Simulation summary

Crystal	Symmetry	System	Theory	Remark	Result	lab value
orthorhombic Nb₅O₁₀Sr₂	Amm2, no. 38	-	r²SCAN	-	volume 14 Å³ per atom	-
AgTaS3	Cmcm	-	HSE	-	band gap by HSE06 0.39 eV	-
tetragonal Ba₂Mn₂NiSb₄	P4mm, no. 99	-	r²SCAN	-	volume 27 Å³ per atom	-
NaLiGeO3	P21	-	r²SCAN	-	net magnetic moment 0.0 μB per atom	-
tetragonal BaRu₂Sb₂	I4/mmm, no. 139	without spin polarization	r²SCAN	-	bulk modulus 63 GPa	-
tetragonal dicalcium manganate	I4/mmm, no. 139	-	r²SCAN+U	-	calculated band gap 1.4 eV	-
body-centered tetragonal protactinium	-	without spin polarization	r²SCAN	-	formation energy 0.0 eV per atom	-
PaO2Cl	P-3m1	-	r²SCAN	-	volume 17 Å³ per atom	-
monoclinic IrNb₃Ni₄Pt₂	C2/m, no. 12	-	r²SCAN	-	net magnetic moment 0.0 μB per atom	-
tetragonal Cu₂Mn₂Ni	I4/mmm, no. 139	-	r²SCAN	-	density 7.83 g/cm³; energy above competing phases 7 meV/atom; cohesive energy 3.92 eV/atom; states at Fermi level 0.36 per eV per atom	-
tetragonal copper zinc germanium sulfide	P4̄2m, no. 111	-	r²SCAN	-	net magnetic moment 0.0 μB per atom	-
TlTbS2	R-3m	-	r²SCAN+rVV10	4f moments left out	net magnetic moment 0.0 μB per atom	-
monoclinic K₂Mo₃Te₆W₃	P2₁/m, no. 11	-	r²SCAN+rVV10	-	shear modulus 8 GPa; Young's modulus 22 GPa	-
hexagonal lanthanum hydroxide	P6₃/m, no. 176	-	r²SCAN+rVV10	-	net magnetic moment 0.0 μB per atom	-
cubic Cr₄CuFeSe₈	F4̄3m, no. 216	-	r²SCAN	-	volume 20 Å³ per atom	-
cubic magnesium orthosilicate	Fd3̄m, no. 227	-	GGA-PBE	-	shear modulus 114 GPa; Young's modulus 280 GPa	shear modulus = 120.4 GPa (single crystal, Brillouin spectroscopy); Mg2SiO4 (Pnma): Young's modulus = 198 GPa (296 K, from the bulk modulus and Poisson's ratio measured by Chung)